Pb3CGe2 [P-4m2] by r2SCAN-L => computed band gap 0.0 eV
WMo5Al2 [P-4m2] by DFT-LDA => computed band gap 0.0 eV
Cu2HgSnS4 [Fmm2] by SCAN+rVV10 => computed band gap 0.0 eV [measured: Cu2HgSnS4 (I-42m): band gap = 0.9 eV (powder, diffuse reflectance)]
NiPtBi3 [P21/m], uniaxially strained by +1.5% along [001], zero transverse strain by HSE => computed band gap 0.0 eV
LiVPb2O6 [R3] by HSE => computed band gap 1.3 eV
BaVO2H [P4/mmm] by r²SCAN => computed band gap 0.5 eV
Ba3FeTa2O9 [P-3m1], -3% biaxial strain parallel to (0001) by PBEsol+DMFT => computed band gap 1.5 eV
Sn3PtS6Se2 [P3m1] by HSE06+D3(BJ) => computed band gap 1.0 eV
TaSn2S6 [R-3], shear strain of +0.75% between the [11-20] and [0001] directions by HSE => computed band gap 0.0 eV
InBPSb [P3m1] by GW (G0W0 from HSE06) => computed band gap 1.0 eV
Hg4S2SeTe [I-42m] by HSEsol => computed band gap 0.0 eV
TaTi2SiC4 [P3m1], -1.5% biaxial strain parallel to (10-10) by HISS => computed band gap 0.0 eV
CH3N3O2S [P-1], at 1.5 GPa by r²SCAN => computed band gap 4.4 eV
Cu2CdGeSe2Te2 [C2] by GAM => computed band gap 0.0 eV
B20 CrGe, [111] axis strained uniaxially by -0.75% by GGA-PBEsol => computed band gap 0.0 eV
C6H4S4 [P-1] by r2SCAN+D3(BJ) => computed band gap 1.8 eV
Al4CO4 [Cmc21] by GGA-PBEsol => computed band gap 3.8 eV
Ru3Si [Fm-3m] by PBEsol+SOC => computed band gap 0.0 eV
PdSnBiSb [Pm] by HSE => computed band gap 0.0 eV
Ti2TaC [P63/mmc], at 15 GPa by HSE => computed band gap 0.0 eV
Hf2MoMn3 [R-3m] by GGA-PBEsol => computed band gap 0.0 eV
TiAl2 [Cmcm] by OFR2 => computed band gap 0.0 eV
NbCo2Pb [Fm-3m] by GGA-PBEsol => computed band gap 0.0 eV
Y3ScO6 [R-3], at 8 GPa by DD-RSH-CAM => computed band gap 7.7 eV